With MACE-MPA-0+D3(BJ) (machine-learned potential), we obtain for ordered In0.75Ga0.25As (space group No. 38) a cell volume per atom of 27.3 Å3/atom.
With MACE-MPA-0 (machine-learned potential), we obtain for fcc Ir (space group No. 225) a cell volume per atom of 14.3 Å3/atom. Experiment gives it a volume of 14.15 Å³/atom (diffraction).
Calculations on ordered Si0.375Ge0.625 (space group No. 215) with PBEsol yield a cell volume per atom of 21.6 Å3/atom.
With PBE, we obtain for FeSi-type OsSi (space group No. 198) a cell volume per atom of 13.8 Å3/atom. Experiment gives it a volume of 13.22 Å³/atom (diffraction).
With PBEsol, we obtain for Ba2PbAs2 (space group No. 36) a cell volume per atom of 33.3 Å3/atom.
Calculations on Ru2CoCuAl2 (space group No. 10) with LDA (remark: doubtful) yield a cell volume per atom of 12.1 Å3/atom.
Calculations on W5Re2 (space group No. 12) with PBEsol yield a cell volume per atom of 15.4 Å3/atom.
Calculations on ThCr2Si2-type LaCo2P2 with PBEsol yield a cell volume per atom of 15.5 Å3/atom.
With SevenNet-0 (machine-learned potential), we obtain for Al4BSb5 (space group Imm2) a cell volume per atom of 27.4 Å3/atom.
Calculations on ScIn2Al3N6 (space group No. 8) with PBE yield a cell volume per atom of 13.0 Å3/atom.
With MACE-MPA-0 (machine-learned potential), we obtain for Ti2GeSiO8 (space group C2) a cell volume per atom of 20.0 Å3/atom.
Calculations on InGa2As2Sb (space group No. 156) with PBEsol yield a cell volume per atom of 27.1 Å3/atom.